AsAu4Cs2P [Amm2, No. 38]
functional: hybrid DFT (HSE06)
volume: 33 Å^3/atom

CoCr3 [Cmcm, No. 63]
functional: BEEF-vdW
remark: doubtful
net spin moment: 0.7 μB per atom

MgO4Zn3 [Cc, No. 9]
functional: hybrid DFT (HSE06)
computed largest eigenvalue gap in the neighborhood of the Fermi level: 3.114 eV
computed E_gap (HOMO-LUMO): 3.114 eV
experiment: Mg0.25Zn0.75O (alloy, wurtzite, P63mc): band gap 3.8 eV (film, 300 K, optical absorption)

Ga3In2N5 [I-4m2, No. 119], O_N (site 2 of 3), site fraction 1/25
functional: AK13
computed largest eigenvalue gap in the neighborhood of the Fermi level: 1.036 eV
computed E_gap (HOMO-LUMO): 0.000 eV
experiment: Ga3In2N5 (alloy, P63mc): band gap 2.05 eV (film, optical transmission)